Computed values

Compound, Space group, experimental value, Functional, Result
tetragonal Ba2MnO7Si2, P-421m, -, r2SCAN+U and HSE06, C11 139 GPa; C12 74.8 GPa; C13 61.2 GPa; C33 125 GPa; C44 39.9 GPa; C66 42.8 GPa
rhombohedral Cr2NiO6Ti, R3, -, r2SCAN+U, rms vibrational amplitude of oxygen in the c direction at 298 K 0.068 Å; r.m.s. amplitude of thermal vibration of O transverse to the c-axis at T = 298 K 0.064 Å
Cu2CdSnTe3Se, Cm, -, r2SCAN+rVV10, average frequency weighted by the Cu partial VDOS 121 cm^-1; average frequency weighted by the Cd partial VDOS 96 cm^-1; average frequency weighted by the Sn partial VDOS 130 cm^-1; average frequency weighted by the Te partial VDOS 114 cm^-1; average frequency weighted by the Se partial VDOS 148 cm^-1
tetragonal BeLiP, P4/nmm, volume = 13.15 Å³/atom (diffraction), r²SCAN, average volume per atom 13.0 Å³/atom